{"compound": "SnO2", "space_group": "P321", "method": "hybrid DFT (HSE06)", "theoretical least direct gap [eV]": 2.89, "measured": "SnO2 (P42/mnm): band gap = 3.6 eV (300 K, optical)"}
{"compound": "Na23Sb7S32", "space_group": "C2", "method": "hybrid DFT (HSE06)", "theoretical least direct gap [eV]": 2.84}
{"compound": "triclinic Mn2O5Te", "space_group": "P-1, triclinic", "method": "r2SCAN+U+rVV10", "theoretical least direct gap [eV]": 1.55}
{"compound": "hexagonal lanthanum oxysulfide", "method": "hybrid DFT (HSE06)", "theoretical least direct gap [eV]": 4.42, "theoretical band gap with spin-orbit coupling [eV]": 4.05}